First-principles data

According to rVV10, a $\mathrm{Al_{Sn}}$ center in TaSnTiSe$_{6}$ (P3m1) (1 in 4) has an average DOS within approximately ±0.4 eV of the Fermi level of 0.435 states/eV per atom. At the LDA level, Rh$_{4}$Fe (I4/mmm) (remark: not the ground state) shows an average DOS within approximately ±0.4 eV of the Fermi level of 1.424 states/eV per atom, a spin polarization near the Fermi level of 3.21 % and a max. atomic spin moment m$_{s}$ of 2.356 μ_B. At the PBEsol level, Ti$_{4}$ZrN$_{2}$ (R$\bar{3}$m) shows an average DOS within approximately ±0.4 eV of the Fermi level of 0.900 states/eV per atom. At the optB88-vdW level, a neutral $\mathrm{Va_{Ag}}$ center (next to 3 Ag, 3 Ir and 8 Sc) in Ag$_{3}$IrSc$_{4}$ (R$\bar{3}$m) (32-atom cell) shows an average DOS within approximately ±0.4 eV of the Fermi level of 0.831 states/eV per atom. According to HSE06, Cu substituting for Au in CoAuSn2 (P-3m1) (11.1% Cu) has an average DOS within approximately ±0.4 eV of the Fermi level of 0.404 states/eV per atom. At the HSEsol level, Nb$_{3}$B$_{2}$ (P4/mbm) shows an average DOS within approximately ±0.4 eV of the Fermi level of 0.238 states/eV per atom. According to GFN1-xTB (tight binding), a $\mathrm{Sb_{Se}}$ center (site 2 of 2) in niobium(IV) selenide (NbSe$_{2}$) (P6$_{3}$/mmc) (1 in 32) (remark: doubtful: the cells may differ in a second way, such as a distortion that only some of them made, so their differences needn't come from the stated change) has an average DOS within approximately ±0.4 eV of the Fermi level of 1.004 states/eV per atom. According to BEEF-vdW, SrLa2Ag (P4mm) has an average DOS within approximately ±0.4 eV of the Fermi level of 1.297 states/eV per atom. According to HSE06, WNb$_{5}$C$_{2}$N$_{4}$ (P3m1) has an average DOS within approximately ±0.4 eV of the Fermi level of 0.231 states/eV per atom. According to r2SCAN, a neutral $\mathrm{Va_{W}}$ center in MoWC (P$\bar{3}$m1) (24-atom cell) has an average DOS within approximately ±0.4 eV of the Fermi level of 0.470 states/eV per atom. According to HSE06, a $\mathrm{Pd_{Pt}}$ center in NiPtSr$_{6}$ (P$\bar{3}$1c) (1 in 4) has an average DOS within approximately ±0.4 eV of the Fermi level of 0.568 states/eV per atom. At the rev-vdW-DF2 level, a $\mathrm{Sn_{Al}}$ center (next to 7 Ag and 5 Al) in Al$_{7}$Ag$_{5}$ (Cmmm) (14.3% Sn) shows an average DOS within approximately ±0.4 eV of the Fermi level of 0.295 states/eV per atom. According to rMS-RPBEl, a neutral $\mathrm{H_{i}}$ center in Zn$_{8}$Cu$_{4}$Ag (C2/m) (26-atom cell) has an average DOS within approximately ±0.4 eV of the Fermi level of 0.176 states/eV per atom. According to PBEsol, a neutral Ti vacancy (site 1 of 2) in Ti4AlC2S (P-6m2) (32-atom cell) has an average DOS within approximately ±0.4 eV of the Fermi level of 0.392 states/eV per atom. According to r2SCAN+SOC, As substituting for Ge (4-fold site) in La2Ni4AgGe3 (C222) (1 in 9) has an average DOS within approximately ±0.4 eV of the Fermi level of 0.648 states/eV per atom. At the r2SCAN+rVV10 level, Ni substituting for Rh in YRhAl4Ge2 (R-3m) (1 in 4) shows an average DOS within approximately ±0.4 eV of the Fermi level of 0.237 states/eV per atom. At the LDA level, Mn$_{3}$Ge (P6$_{3}$/mmc) shows an average DOS within approximately ±0.4 eV of the Fermi level of 1.290 states/eV per atom, a spin polarization near the Fermi level of 40.90 % and a max. atomic spin moment m$_{s}$ of 1.254 μ_B. In experiments on it, the ordered moment is 2.2 μB (for Mn, give or take 0.1, at 10 K, by polarised neutron diffraction, on a single crystal). At the PBEsol level, SnGa$_{3}$Au$_{4}$Ba$_{2}$ (C222) shows an average DOS within approximately ±0.4 eV of the Fermi level of 0.485 states/eV per atom. At the r2SCAN level, ordered Mn$_{3}$Si$_{0.25}$Ge$_{0.75}$ (Pm$\bar{3}$m) (remark: doubtful: the cells may be in different spin or electronic states, so their differences needn't come from the stated change) shows an average DOS within approximately ±0.4 eV of the Fermi level of 0.596 states/eV per atom, a spin polarization near the Fermi level of 32.59 %, a max. atomic spin moment m$_{s}$ of 3.267 μ_B and an E$_{mix}$ (ref. Mn$_{3}$Ge and Mn$_{3}$Si, both Fm$\bar{3}$m) of 6.164 meV per atom. At the r2SCAN+SOC level, a neutral $\mathrm{C_{i}}$ center in SnZn$_{2}$Pt$_{9}$ (P4/mmm) (24-atom cell) shows an average DOS within approximately ±0.4 eV of the Fermi level of 0.496 states/eV per atom. At the HSE06 level, Mo substituting for Hf in HfTiGe (P31m) (1 in 9) shows an average DOS within approximately ±0.4 eV of the Fermi level of 0.337 states/eV per atom. At the optB86b-vdW level, Mn2CoBi3S6 (C2/m) shows an average DOS within approximately ±0.4 eV of the Fermi level of 0.596 states/eV per atom, a spin polarization near the Fermi level of -56.67 % and a max. atomic spin moment m$_{s}$ of 2.042 μ_B. According to r2SCAN, Pd$_{4}$Ru$_{4}$Sb$_{3}$As (P$\bar{4}$3m) has an average DOS within approximately ±0.4 eV of the Fermi level of 0.563 states/eV per atom, an isotropic shear modulus μ (Hill approximation) of 51.79 GPa, a polycrystalline Young's modulus (Hill) of 140.7 GPa, an E$_{mix}$ (ref. RuPdSb and RuPdAs, both F$\bar{4}$3m) of 4.977 meV per atom, a Hill-averaged Poisson ratio of 0.359 and a speed of sound (longitudinal, polycrystalline) of 4.882 km/s. At the TM level, a neutral $\mathrm{Va_{Y}}$ center (12-fold site) in Cu$_{2}$AgY$_{5}$ (I4/mcm) (32-atom cell) shows an average DOS within approximately ±0.4 eV of the Fermi level of 1.225 states/eV per atom. According to HSE06, LaRuGe (P4/nmm) has an average DOS within approximately ±0.4 eV of the Fermi level of 0.580 states/eV per atom. At the r2SCAN level, Si substituting for Al (site 1 of 4) in Ga4Al4N7As (Cm) (1 in 8) shows an average DOS within approximately ±0.4 eV of the Fermi level of 0.084 states/eV per atom. According to HSE06, a $\mathrm{Co_{Ag}}$ center in φ-In$_{2}$Ag (1 in 8) (remark: doubtful: the k-mesh, or the interpolation on it, may be too coarse) has an average DOS within approximately ±0.4 eV of the Fermi level of 0.347 states/eV per atom. According to vdW-DF2, a neutral Se-on-Bi antisite (6-fold site) in Bi4Se2S (R-3m) (28-atom cell) has an average DOS within approximately ±0.4 eV of the Fermi level of 0.203 states/eV per atom. According to PBEsol, Mg substituting for Al in purple plague (AuAl2) (Fm-3m) (12.5% Mg) (remark: doubtful) has an average DOS within approximately ±0.4 eV of the Fermi level of 0.372 states/eV per atom. According to HSE06, B substituting for C (site 3 of 5) in W2TiSi2C5 (R3m) (1 in 20) has an average DOS within approximately ±0.4 eV of the Fermi level of 0.252 states/eV per atom. At the r2SCAN+D3(BJ)-ATM level, a neutral Ta vacancy (site 2 of 5) in Ta5Nb3C4 (Cm) (36-atom cell) shows an average DOS within approximately ±0.4 eV of the Fermi level of 0.397 states/eV per atom. According to r2SCAN+SOC, a $\mathrm{Cd_{Ag}}$ center (site 3 of 7) in Al$_{3}$Ag$_{7}$ (Pm) (1 in 28) has an average DOS within approximately ±0.4 eV of the Fermi level of 0.236 states/eV per atom.